DFT results

Within PET-OMat-S+D3(BJ) (machine-learned potential), CsRbTe2 (Pmc21) (+2% biaxial strain in the (001) plane, other dimensions held) (remark: without LO-TO splitting) is found to have an ω_max(Γ) of 158 1/cm.
tetragonal SrCo2CuO4 (P4/mmm) was studied in DFT (PBEsol), where its near-Fermi-level density of states (DOS, window half-width ≈ 0.4 eV) equals 0.800 states/eV per atom, its spin polarisation in the vicinity of the Fermi level equals -65.26 %, its ω_max(Γ) of the simulation cell equals 581.9 1/cm and its largest local magnetic moment (spin contribution) equals 1.748 Bohr magnetons.
tetragonal indium monosulfide (I4/mmm) was studied in hybrid DFT (HSE06), where its calculated band-gap energy equals 0.53 eV. Measurements on InS (Pnnm) find a band gap of 1.9 eV (single crystal, 300 K, optical measurements).
Within DD-PBE0, CaMg2As2 (P-3m1) is found to have a calculated band-gap energy of 1.82 eV.